## Si3B4O12 [R3]
DD-r2SCANH results
DD-r2SCANH minimum direct gap minus fundamental gap: 0.13 eV

## lithium tellurate [Imma]
PBE results
average volume per atom: 11.4 Å^3/atom
expt.: Li2TeO4 (P4122): volume = 10.82 Å³/atom (diffraction)

## TlCu2PdO4 [I4/mmm]
r2SCAN+rVV10 results
magnetic moment per atom: 0.00 Bohr magnetons per atom

## Na2CdS2 [C2/c]
r2SCAN results
average volume per atom: 24.3 Å^3/atom

## AgMg2InTe4 [I-4]
HSEsol results
calculated minimum direct band gap: 1.87 eV
crystal density: 4.90 g/cc
E_compound − E_competing phases: 11 meV/atom

## CdNi2O4 [I41/a]
r2SCAN+U results
average volume per atom: 11.0 Å^3/atom

## TlWF6 [R-3m]
r2SCAN results
average volume per atom: 16.7 Å^3/atom

## cesium titanium trichloride [Imm2]
r2SCAN results
crystal density: 3.37 g/cc
E_coh: 3.91 eV atom⁻¹

## Tl4Cu2Fe4O9 [C2]
r2SCAN results
magnetic moment per atom: 0.00 Bohr magnetons per atom

## Sr2AuGaSi2 [Imm2]
PBE results
average volume per atom: 24.8 Å^3/atom

## Li2VO2 [P-3m1]
r2SCAN results
maximum local magnetic moment: 2.15 Bohr magnetons
magnetisation μ0M: 0.00 T
FM stabilisation energy against the most favourable competing order: -219 meV per magnetic atom

## TlBI4 [I-42m]
r2SCAN results
E_f: -0.32 eV atom⁻¹

## LaIr4B4 [P42/nmc]
PBE results
average volume per atom: 12.5 Å^3/atom
expt.: LaIr4B4 (P42/n): volume = 12.99 Å³/atom (diffraction)

## α-Na2Ti3Cl8
PBE results
magnetic moment per atom: 0.00 Bohr magnetons per atom

## monoclinic gallium(III) selenide
PBE results
crystal density: 4.76 g/cc
E_compound − E_competing phases: -14 meV/atom
E_coh: 3.21 eV atom⁻¹
expt.: Ga2Se3 (phase not stated): cohesive energy = 3.37 eV per atom (heats of formation)

## Li5BO4 [P21/m]
HSE06 results
calculated bandgap: 7.96 eV

## HfRh3 [Pm-3m]
PBE results
crystal density: 13.17 g/cc
E_compound − E_competing phases: -138 meV/atom
E_coh: 6.62 eV atom⁻¹
electronic DOS g(EF): 0.93 per eV per atom

## Fe2(PO4)F3 [Ima2]
PBE results
E_compound − E_competing phases: 34 meV/atom

## Ti2InC [P63/mmc]
r2SCAN+rVV10 results
average volume per atom: 14.9 Å^3/atom

## La12Lu3Ni2 [I4/mmm]
r2SCAN results
crystal density: 6.85 g/cc
E_coh: 4.09 eV atom⁻¹
electronic DOS g(EF): 0.99 per eV per atom

## RbCaAlF6 [F-43m]
r2SCAN+rVV10 results
average volume per atom: 14.9 Å^3/atom

## Li3Ga3Se4S2 [C2]
PBE results
average volume per atom: 22.7 Å^3/atom

## CsVF4 [P4/mmm]
r2SCAN+U+rVV10 results
maximum local magnetic moment: 1.50 Bohr magnetons
magnetisation μ0M: 0.00 T
FM stabilisation energy against the most favourable competing order: -21 meV per magnetic atom

## ordered Cs1.5Na0.5Pb4O9 [R-3m]
r2SCAN+rVV10 results
shear elastic modulus: 17 GPa
Young's modulus: 46 GPa

## Sc3Ti2GeSi4 [Cmcm]
PBE results
crystal density: 4.05 g/cc
E_compound − E_competing phases: 28 meV/atom
E_coh: 5.27 eV atom⁻¹
electronic DOS g(EF): 0.50 per eV per atom

## AgBrCl [C2/m]
r2SCAN+rVV10 results
remark: without LO-TO splitting
highest-frequency Γ mode without LO–TO splitting: 249 cm^-1

## EuB2O4 [Fdd2]
r2SCAN results
remark: the magnetic order is undecided
maximum local magnetic moment: 6.76 Bohr magnetons
magnetisation μ0M: 0.93 T
FM stabilisation energy against the most favourable competing order: 0.0 meV per magnetic atom

## BPH2F6 [P1]
r2SCAN+D4 results
E_f: -2.24 eV atom⁻¹

## YPtGa2 [Cmcm]
r2SCAN results
crystal density: 9.60 g/cc
E_coh: 4.89 eV atom⁻¹
electronic DOS g(EF): 0.35 per eV per atom

## RbVF3 [P63/mmc]
HSE06 results
E_f: -3.07 eV atom⁻¹

## KHgP [P63/mmc]
HSEsol results
calculated bandgap: 0.00 eV

## Li2ReI6 [P-62m]
r2SCAN+rVV10 results
crystal density: 5.59 g/cc
E_compound − E_competing phases: 65 meV/atom
E_coh: 2.79 eV atom⁻¹